Simulation summary

DFT (PBEsol) gives BaCuSnF6 [C2] an atomic volume of 18 Å^3/atom. SevenNet-0 (machine-learned potential) predicts that Zr$_5$Ni$_2$Au [P$\bar{4}$m2, tetragonal] has a lowest optical phonon frequency at Γ (imaginary shown as negative) of 57.05 cm-1. As measured, unstrained RbF (NaCl type, Fm-3m) has a static permittivity of 6.48. DFT (PBEsol) gives rock-salt rubidium fluoride ([001] axis strained by +2%, remaining dimensions unchanged) a static relative permittivity of 7. DFT (PBEsol) gives TiMn$_2$Fe$_5$ [I4/mmm, tetragonal] (+1.5% (001) biaxial strain) (remark: doubtful: it relaxed to a cell whose proportions differ from the given one's by over 8%) a D(E) averaged from about 0.2 eV below to about 0.2 eV above E$_F$ of 1.122 states/eV per atom, a spin polarization ratio near the Fermi energy of -14.29 %, a max. atomic spin moment m$_s$ of 1.487 μB, a strain energy of 5.667 meV/atom and a mean biaxial stress (tension positive) of 5.163 GPa. r2SCAN meta-GGA gives In$_3$Ga$_5$C$_6$ [Pm, monoclinic] an In-site bond distance averaged over the first neighbor shell of 2.210 Å. DFT (PBEsol) gives AgGaTe2 [I-42d] (-1% uniaxial strain along [110]) a strain energy of 0.508 meV/atom and a uniaxial tensile stress (negative in compression) of -0.522 GPa. r2SCAN+D3(BJ) predicts that Ga$_3$AlSe$_3$S [P3m1, trigonal] (-1.5% (0001) biaxial strain) has an atomic volume of 23 Å^3/atom. DFT (PBEsol) predicts that NaNCO [R3m, rhombohedral] (-1.2% (0001) biaxial strain) has a reciprocal of the direction-averaged inverse hole effective mass of 2.384 m_0, a strain energy of 0.747 meV/atom and a mean biaxial stress (tension positive) of -0.492 GPa. DFT (PBEsol) predicts that VFeCoRh [Pmmm] has a lowest optical phonon frequency at Γ (imaginary shown as negative) of 165.0 cm-1. EAM (force field) predicts that Fe$_2$Co$_3$ [P3m1, trigonal] (uniaxially strained by -1% along [0001]) has an atomic volume of 11 Å^3/atom. Measurements on Cu3AsSe4 (I-42m) find a longitudinal speed of sound of 3.5 km/s (298 K, ultrasound) and a transverse speed of sound of 2.1 km/s (298 K, ultrasound). Measurements on Cu3AsSe4 (sphalerite, F-43m) find a Debye temperature of 169 K. PET-OMat-S (machine-learned potential) gives Cu$_3$AsSe$_4$ [P$\bar{4}$3m, cubic] a polycrystalline longitudinal sound velocity of 3.968 km/s, a polycrystalline transverse sound velocity of 1.731 km/s and a θ$_D$ from the mean sound velocity of 207.3 K. r2SCAN+D3(BJ) gives AlSCl [P21/m] a calculated minimum direct band gap of 4.409 eV. rMS-RPBEl predicts that IrCoNi$_2$Al$_4$ [Fmmm, orthorhombic] has a D(E) averaged from about 0.4 eV below to about 0.4 eV above E$_F$ of 0.480 states/eV per atom. r2SCAN+rVV10 predicts that CdGeI$_4$ [C2/m, monoclinic] has a lowest optical phonon frequency at Γ (imaginary shown as negative) of 38.61 cm-1. DFT-LDA gives Sc$_2$PdGa$_2$ [P4/mbm, tetragonal] a D(E) averaged from about 0.2 eV below to about 0.2 eV above E$_F$ of 0.652 states/eV per atom. In experiments on TiCu2Al (Fm-3m), the volume is 13.66 Å³/atom (diffraction). SOGGA predicts that TiCu$_2$Al [P6$_3$/mmc, hexagonal] has an atomic volume of 14 Å^3/atom. DFT (PBEsol) gives Mg$_2$Ti$_2$Ir$_2$InAl [P$\bar{4}$m2, tetragonal] (+1% (001) biaxial strain) a calculated bandgap energy of 0.8 eV. HSEsol+SOC gives La$_3$Cd$_2$Sn$_4$ [C2/m, monoclinic] an atomic volume of 28 Å^3/atom. SevenNet-0 (machine-learned potential) gives LuB$_{12}$ (lutetium dodecaboride) [Fm$\bar{3}$m, cubic] an atomic volume of 8 Å^3/atom. MACE-MPA-0 (machine-learned potential) predicts that Ti4MnCu3 [P4/mmm] has a K$_0$ of 124 GPa. GFN1-xTB (tight binding) predicts that Mo$_2$S$_3$ (molybdenum sesquisulfide) [P2$_1$/m, monoclinic] ([010] axis strained by +1.5%, remaining dimensions unchanged) (remark: doubtful: it relaxed to a cell whose proportions differ from the given one's by over 8%) has a D(E) averaged from about 0.2 eV below to about 0.2 eV above E$_F$ of 0.264 states/eV per atom, a strain energy of 1.456 meV/atom and a uniaxial tensile stress (negative in compression) of 1.909 GPa. WC gives GaAlN$_2$ [C2/m, monoclinic] an effective mass of electrons of 0.32 m_0. DFT-LDA gives Ge$_4$SeTe$_3$ [Pm, monoclinic] a lowest optical phonon frequency at Γ (imaginary shown as negative) of 52.36 cm-1. SevenNet-l3i5 (machine-learned potential) predicts that TiIr$_5$ [F$\bar{4}$3m, cubic] (constrained to the TiCo$_5$ lattice) has an elastic constant C$_{11}$ of -137.1 GPa, an elastic constant C$_{12}$ of -243.4 GPa and an elastic constant C$_{44}$ of 34.70 GPa. PBEsol+SOC gives Ni$_5$Cu$_3$ [Cmmm, orthorhombic] a total magnetic moment per atom of 0.2 μB per atom. HSE06 hybrid DFT predicts that CsRb$_2$MnO$_4$ [I$\bar{4}$2m, tetragonal] (at p = 1 GPa) has a total magnetic moment per atom of 0.2 μB per atom. In the lab, Pt2Al3 (P-3m1) shows a formation enthalpy of -475 kJ/mol (quoted from the de Boer and Pretorius compilations). DFT (PBEsol) predicts that Pt$_2$Al$_3$ [P6$_3$/mmc, hexagonal] has a formation enthalpy of -0.8 eV atom⁻¹. r2SCAN+rVV10 gives Hf2CrSi2 [C2/m] (spins ferromagnetic) a D(E) averaged from about 0.4 eV below to about 0.4 eV above E$_F$ of 0.521 states/eV per atom, a spin polarization ratio near the Fermi energy of -1.49 % and a max. atomic spin moment m$_s$ of 1.973 μB. r2SCAN0 predicts that double perovskite Ba$_2$ZnUO$_6$ has a calculated minimum direct band gap of 4.667 eV. DFT (PBEsol) gives AlCoSe$_3$ [Cmc2$_1$, orthorhombic] a D(E) averaged from about 0.2 eV below to about 0.2 eV above E$_F$ of 0.412 states/eV per atom. AM05 predicts that FePd$_2$Ni$_5$ [I4/mmm, tetragonal] (at p = 3 GPa) has a total magnetic moment per atom of 0.8 μB per atom. DFT (PBEsol) predicts that ScSbS [P4/nmm, tetragonal] has a D(E) averaged from about 0.2 eV below to about 0.2 eV above E$_F$ of 0.114 states/eV per atom.